First-principles data

Calculations on sodium indium double tungstate (NaInW2O8) [#164] with r²SCAN (remark: without LO-TO splitting) yield an ω_max(Γ) of 1014 cm-1.
In the lab, unstrained ZnWO4 (wolframite, P2/c) shows a highest zone-centre phonon of 906.9 cm⁻¹ (298 K, highest Raman-active mode, Ag; infrared modes not listed, Raman spectroscopy). With GGA-PBEsol, we obtain for zinc tungsten oxide (ZnWO4) [#13] (-2.4% [001] uniaxial strain) (remark: without LO-TO splitting) an ω_max(Γ) of 882 cm-1.
Calculations on AsBaFZn [#129] with GGA-PBEsol (remark: without LO-TO splitting) yield an ω_max(Γ) of 272 cm-1.
Experimentally, CuInSe2 (I-42d) has a highest zone-centre phonon of 212 cm⁻¹ (unpolarised far-infrared reflectivity). Calculations on copper indium selenide (CuInSe2) [#156] with GGA-PBEsol (remark: without LO-TO splitting) yield an ω_max(Γ) of 225 cm-1.